First-principles data

Formula, Symmetry, System, experiment, Theory, Remark, Result
tetragonal Ba2SrTi3O9, P4mm, -, -, vdW-DF-cx, -, electron effective mass m* 0.62 m_0
NdFeS3, Pm-3m, -, -, PET-OMat-S (machine-learned potential), -, bulk modulus B 86 GPa
trigonal PtS2, P-3m1, +2% biaxial strain in the (0001) plane, unstrained PtS2 (P-3m1): volume = 18.26 Å³/atom (diffraction), PBE+D3(BJ), -, average volume per atom 17.4 Å³/atom
orthorhombic ordered W0.5Mo0.5N, Pmm2, +3% shear strain between [001] and [100], -, DFT-LDA, -, density of states N(E) averaged over approximately EF ± 0.2 eV 0.518 states/eV per atom
LuYAl2O6, R32, +1% biaxial strain in the (0001) plane, -, GGA-PBE, -, electron effective mass m* 0.58 m_0
tetragonal Cu2CN2, I4/mmm, -, -, WC, -, calculated minimum direct band gap 1.266 eV
monoclinic Ge2BiSbTe5, Cm, -0.75% biaxial strain in the (001) plane, -, GGA-PBEsol, -, average volume per atom 30.1 Å³/atom
monoclinic Zr2SnPtS8, C2/m, C2/m order with 67% unlike pairs, -, GFN1-xTB (tight binding), -, average volume per atom 20.3 Å³/atom
hexagonal Pd2PtNiGe2, P-6m2, -, -, GGA-PBEsol, -, unit cell dimension a 4.162 Å; unit-cell edge length c 5.654 Å; density ρ 11.98 g/cm³; nearest-neighbor distance averaged over all atoms 2.505 Å
shandite-type Co3Sn2S2, -, "+1% biaxial strain in the (0001) plane, other dimensions held", "unstrained Co3Sn2S2 (rhombohedral shandite, R-3m): ordered moment = 0.3 μB (for Co, earlier transport measurements as cited)", PBE+rVV10L+U, -, maximum spin magnetic moment on a single atom 1.183 μ_B
hexagonal ordered W0.5Mo0.5S2, P-6m2, +1.2% uniaxial strain along [0001], -, PBE+D3(BJ), -, average lateral strain -0.040 %
orthorhombic ScTaO4, Cmmm, -, -, GGA-PBEsol, -, harmonic mean of the directional hole effective masses 2.114 m_0; VRH shear modulus G 95.22 GPa; isotropic Young's modulus in the Voigt–Reuss–Hill (VRH) scheme 247.1 GPa; Poisson's ratio (Voigt–Reuss–Hill average) 0.297; vL (polycrystal) 6.977 km s⁻¹
brookite TiO2, -, -1.2% biaxial strain in the (001) plane, "TiO2 (Pbca): a = 5.145, b = 9.184, c = 5.447 Å (diffraction, on the paper's own axes); unstrained TiO2 (brookite, Pbca): density = 4.14 g/cm³ (printed as specific gravity)", GGA-PBEsol, -, unit cell dimension a 5.069 Å; b-axis length 9.074 Å; unit-cell edge length c 5.516 Å; density ρ 4.182 g/cm³; nearest-neighbor distance averaged over all atoms 1.874 Å; shortest O–X distance (X in the first shell) 1.859 Å
PbMoO3Se, Amm2, -, -, GGA-PBE, doubtful: it includes the strain energy of another functional's geometry, enthalpy of formation -1.19 eV atom⁻¹
rhombohedral CuZnSe2, R3m, -1% biaxial strain in the (0001) plane, -, r²SCAN, -, unit cell dimension a 3.876 Å; unit-cell edge length c 19.54 Å; density ρ 5.622 g/cm³; nearest-neighbor distance averaged over all atoms 2.387 Å; shortest Cu–X distance (X in the first shell) 2.367 Å; maximum distance from Cu to its first-shell neighbors 2.402 Å
hexagonal Mn3Fe3Ge2, P-6m2, -1.5% uniaxial strain along [0001], -, GGA-PBEsol, -, unit cell dimension a 5.110 Å; unit-cell edge length c 4.021 Å; density ρ 8.721 g/cm³; nearest-neighbor distance averaged over all atoms 2.473 Å; shortest Mn–X distance (X in the first shell) 2.449 Å; maximum distance from Mn to its first-shell neighbors 2.662 Å